Crystal & Space group & Case & Theory & Remark & Result & lab value \\
\hline
bcc elemental iron & - & (0 0 1) surface plane, 5.7-Å-thick slab & PBE & - & work function 4.0 eV & work function = 4.4 eV ((001) face, approximate value) \\
ordered Cd$_{0.5}$Zn$_{0.5}$S$_{0.5}$Se$_{0.5}$ & R3m, No. 160 & (11-20) surface plane, 6.1-Å-thick slab & HSE06@PBE & - & electron affinity 3.8 eV & - \\
PtCu3 & Pm-3m & - & WC & - & density of states within about 0.4 eV of the Fermi level 0.433 states/eV per atom & - \\
YScInN3 & Imm2 & (010) surface, 4.7 Å film & PBE & - & surface energy 0.8 J/m2 & - \\
TiZrN & Cmmm, No. 65 & - & PET-MAD-S 1.6 (machine-learned potential) & - & formation energy -1.4 eV/atom & - \\
CdZn5S6 & P3m1 & - & PBEsol & - & lattice constant a 3.829 Å; lattice constant c 18.93 Å & - \\
Janus PtSSe & P3m1, No. 156 & 2D slab, 5-layer & PBE+D3(BJ) & doubtful & density of states within about 0.2 eV of the Fermi level 0.162 states/eV per atom & - \\
B1 cadmium(II) selenide & - & (1 1 0) surface plane, 9.9-Å-thick slab & PBE & - & density of states within about 0.2 eV of the Fermi level 0.199 states/eV per atom & - \\
rutile hafnium(IV) oxide & - & (1 1 0) surface plane, 6.8-Å-thick slab & SevenNet-0 (machine-learned potential) & - & surface energy 0.8 J/m2 & - \\
ordered Ta$_{0.5}$Nb$_{0.5}$C & P4/mmm, No. 123 & (1 1 0) surface plane, 6.7-Å-thick slab & LDA & doubtful: it includes the strain energy of another functional's geometry & surface energy 1.9 J/m2 & - \\
Zn$_{3}$S$_{2}$Se & P3m1, No. 156 & neutral Zn vacancy (site 2 of 6), 36-atom host supercell & PBEsol & - & mean outward shift of the defect site's first shell of neighbours -0.081 Å; largest shift of a host atom 0.230 Å & - \\
Ge$_{7}$C & P-43m, No. 215 & neutral Cu in an interstitial position, 32-atom supercell, Ge-rich conditions & r²SCAN & doubtful: it includes the strain energy of another functional's geometry & formation energy 1.4 eV & - \\
aluminum orthotantalate (AlTaO$_{4}$) & C2/m, No. 12 & (1 0 0) surface plane, 11.6-Å-thick slab & HSE06@PBE & - & electron affinity 3.0 eV & - \\
HfZrSn2S8 & C2/m & - & PET-MAD-S 1.6+D3(BJ) (machine-learned potential) & - & volume 23 Å³/atom & - \\
AlMg & R-3m, No. 166 & (10-10) surface plane, 6.1-Å-thick slab & PBE & doubtful: it includes the strain energy of another functional's geometry & surface energy 0.7 J/m2 & - \\
TiTaSiGe & Cm & (010) surface, 7.1 Å film & PET-OMat-S (machine-learned potential) & - & surface energy 1.6 J/m2 & - \\
columbite titanium(IV) oxide & - & (0 0 1) surface plane, 9.8-Å-thick slab & HSE06 & - & theoretical smallest direct gap 4.037 eV & bulk TiO2 (anatase, I41/amd): smallest direct gap = 3.98 eV (experiment quoted from earlier work) \\
NiCo2S4 & I41/amd & Pb substituting for Co, 1 in 8 & r²SCAN & - & density of states within about 0.4 eV of the Fermi level 0.570 states/eV per atom & - \\
SnVNb$_{2}$ & Ama2, No. 40 & - & PBE & - & formation energy -0.1 eV/atom & - \\
TaScB$_{2}$ & Pmn2$_{1}$, No. 31 & - & PBEsol & - & formation energy -0.7 eV/atom & - \\
AlBN$_{2}$ & Cm, No. 8 & Hg replacing Al (site 2 of 3), substitution level 1/9 & PBE+D3(BJ) & - & lattice constant a 9.422 Å; lattice constant b 2.791 Å; lattice constant c 8.286 Å; mean distance from the doped site to its 4 nearest neighbours 2.172 Å; change in volume per atom 2.299 % & - \\
In$_{6}$Se$_{3}$TeS$_{2}$ & Cm, No. 8 & - & PBE+D3(BJ) & - & hole mass (harmonic mean over directions) 0.168 m_e; shear modulus (Hill average) 14.37 GPa; Young's modulus (Hill average) 36.34 GPa; highest zone-centre vibration of the computed cell 277.5 cm⁻¹; energy of mixing from In2SeS and In2SeTe in the R3m structure -2.971 meV/atom & - \\
Al$_{2}$Sc$_{3}$YN$_{6}$ & Pmm2, No. 25 & - & PBEsol & - & hole mass (harmonic mean over directions) 0.385 m_e & - \\
Rb2KAsF6 & Fm-3m, no. 225 & - & r²SCAN & - & volume 19 Å³/atom & - \\
ordered W$_{0.5}$Mo$_{0.5}$Se$_{2}$ & Pmma, No. 51 & 2D slab, layer count 1 & r²SCAN & doubtful & electron effective mass 0.50 m_e & - \\
orthorhombic germanium(II) sulfide & Pnma, No. 62 & - & rev-vdW-DF2 & - & theoretical smallest direct gap 1.150 eV & smallest direct gap = 1.6 eV (single crystal, room-temperature absorption) \\
ZrHf$_{2}$Si$_{3}$O$_{12}$ & P1, No. 1 & - & revPBE & - & hole mass (harmonic mean over directions) 2.442 m_e & - \\
ordered RbAuI$_{0.5}$Br$_{2.5}$ & P1, No. 1 & - & PBE & - & electron effective mass 0.14 m_e & - \\
FeSi-type RuGe & - & (0 0 1) surface plane, 7.3-Å-thick slab & PBE & - & theoretical band gap 0.0 eV & bulk RuGe (B20 cubic, P213): band gap = 0.15 eV (ceramic, electrical resistivity) \\
In$_{2}$AlSc$_{3}$N$_{6}$ & Cm, No. 8 & - & PBEsol & - & electron effective mass 0.30 m_e & - \\
Nb$_{3}$CN$_{2}$ & P-6m2, No. 187 & (11-20) surface plane, 7.5-Å-thick slab & PBE & - & theoretical band gap 0.0 eV & - \\
dihafnium sulfide (Hf$_{2}$S) & P6$_{3}$/mmc, No. 194 & (10-10) surface plane, 5.9-Å-thick slab & PBE & - & density of states within about 0.2 eV of the Fermi level 1.233 states/eV per atom & - \\